First-principles data

CsBiSe2 (#166), same cell size and shape as TlBiSe2 by DFT (LDA) → computed band gap 0.51 eV
zinc-blende cadmium monosulfide (#216), (111) in-plane biaxial strain of +1% by DFT-PBEsol → volume 25.1 Å³ per atom [experiment: unstrained CdS (F-43m): volume = 24.81 Å³/atom (diffraction)]
anatase titanium(IV) oxide (#141), (110) in-plane biaxial strain of +1.5% by GFN1-xTB (tight binding) → energy relative to the unstrained cell 3.100 meV/atom, mean in-plane stress, positive in tension 3.185 GPa
MgZn2Se2Te (#156) by PBE+D3(BJ) → hole mass (harmonic mean over directions) 0.249 m_e